We ran hybrid DFT (HSE06) on GaInS3 in P61, #169 (-4.5% axial strain along [0001] at fixed cross-section) and found that its computed smallest direct gap is 3.356 eV, its energy relative to the unstrained cell is 11.13 meV/atom and its uniaxial stress, positive in tension is -3.210 GPa. In experiments on unstrained GaInS3 (P61), the band gap is 2.73 eV (imaging spectroscopic ellipsometry).
When MgS3Se2Zn4 in R3m, #160 is calculated with hybrid DFT (HSE06), the computed smallest direct gap is 2.552 eV and the hole mass (harmonic mean over directions) is 0.429 m_e.
We ran GLLB-SC on C8H26Al2N4 in P-1, #2 (P = 4.5 GPa) and found that its computed smallest direct gap is 6.730 eV.
When Ca2ScTaO6 in P4/mmm is calculated with PBEsol0, the computed smallest direct gap is 4.049 eV.
When PtS8SnTi2 in P3m1, #156 is calculated with MN15, the computed smallest direct gap is 2.758 eV.
When AuBr3 in P21/c, #14 is calculated with evGW0@r²SCAN, the computed smallest direct gap is 2.334 eV.
We ran HSE12 on CaCd2S3 in C2/m (on the lattice of CaMg2S3) and found that its computed smallest direct gap is 3.197 eV, its hole mass (harmonic mean over directions) is 0.432 m_e, its shear modulus (Hill average) is 45.10 GPa, its Young's modulus (Hill average) is 118.9 GPa, its Poisson's ratio (Hill average) is 0.318 and its longitudinal speed of sound in a polycrystal is 5.712 km/s.
We ran DSH on Xe in Fm-3m, #225 (P = 8 GPa) and found that its computed smallest direct gap is 9.327 eV. As measured, Xe (solid, Fm-3m) at ambient pressure has a band gap of 9.27 eV.
When PbSe2Sn in Amm2, #38 is calculated with MN15, the computed smallest direct gap is 2.176 eV.
We ran B3LYP on AcBiK2S4 in P2/m, #10 (using the K2AcBiSe4 cell parameters) and found that its computed smallest direct gap is 3.055 eV.
We ran hybrid DFT (HSE06) on MgTe2Zr in P63/mmc, #194 and found that its computed smallest direct gap is 0.642 eV and its hole mass (harmonic mean over directions) is 0.674 m_e.
When Al5InP2Sb4 in Cm, #8 is calculated with PBEsol+D3, the computed smallest direct gap is 0.313 eV.
We ran hybrid DFT (HSE06) on CdS3SeSn3 in R3m, #160 (using the CdPb3S3Se cell parameters) and found that its computed smallest direct gap is 1.027 eV.
When MgO3Sn2 in C2/m, #12 ((001) biaxial strain, ε = -1%) is calculated with mBEEF, the computed smallest direct gap is 2.329 eV.
We ran hybrid DFT (HSE06) on altaite (PbTe) (+1.2% shear, axes [110] and [001]) and found that its computed smallest direct gap is 1.176 eV, its energy relative to the unstrained cell is 0.242 meV/atom and its shear stress is 0.188 GPa. Experiment gives unstrained PbTe (rocksalt, Fm-3m) a smallest direct gap of 0.32 eV (300 K, direct).
When MgZnSn2P4O16 in C2/m (+1.5% biaxial strain in the (001) plane) is calculated with DFT (PBEsol), the computed smallest direct gap is 2.791 eV.
We ran r²SCAN50 on K2SiAsP in Ima2 (-1.6% uniaxial strain along [001]) and found that its computed smallest direct gap is 4.558 eV.
When ZnInSiN3 in Cc (on the lattice of ZnInGeN3) is calculated with r²SCAN+rVV10, the computed smallest direct gap is 2.010 eV.
We ran hybrid DFT (HSE06) on Cl2HgPb2S2 in C2/m, #12 ((001) biaxial strain, ε = +3%) and found that its computed smallest direct gap is 3.170 eV, its energy relative to the unstrained cell is 7.913 meV/atom and its mean in-plane stress, positive in tension is 1.260 GPa.
We ran rev-vdW-DF2 on B2C8HgN8 in P-3m1, #164 (using the ZnB2C8N8 cell parameters) and found that its computed smallest direct gap is 4.322 eV.
We ran HSEsol on AlCoRuZr in F-43m, #216 (remark: doubtful) and found that its computed smallest direct gap is 0.671 eV.
When Cl5InMg in Immm, #71 is calculated with hybrid DFT (HSE06), the computed smallest direct gap is 3.540 eV and the median energy of the optical transitions is 10.42 eV.
We ran SOGGA11 on C8H6ClN in P-1, #2 and found that its computed smallest direct gap is 3.777 eV.
We ran vdW-DF on B2GaInN4 in P3m1, #156 and found that its computed smallest direct gap is 0.595 eV.
We ran DD-RSH-CAM on rhombohedral KNbO3 in R3m (-4.5% biaxial strain in the (11-20) plane) and found that its computed smallest direct gap is 5.623 eV.
We ran DD-RSH-CAM on C6H4BrNO in P21 (at 3 GPa) and found that its computed smallest direct gap is 3.760 eV.
We ran hybrid DFT (HSE06) on SeTe7Ti4 in P3m1, #156 (remark: doubtful: the gap is so narrow that the bands may be crossed or inverted) and found that its computed smallest direct gap is 1.058 eV.
We ran B1WC on In2O7Ti2 in C2/m, #12 ((001)-plane biaxial strain: +2%, cell clamped out of plane) and found that its computed smallest direct gap is 4.366 eV.
We ran evGW0@PBEsol on As4B5P in R3m, #160 and found that its computed smallest direct gap is 3.341 eV.
When C7H10O5 in P21, #4 (P = 1 GPa) is calculated with HSE06+D3(BJ), the computed smallest direct gap is 6.332 eV.
We ran hybrid DFT (HSE06) on AgCuHgSnTe4 in I-4, #82 (-1.5% strain applied along the [100] axis) and found that its computed smallest direct gap is 0.238 eV.
When a nanosheet of Ge2SeTe is calculated with hybrid DFT (HSE06), the computed smallest direct gap is 1.051 eV.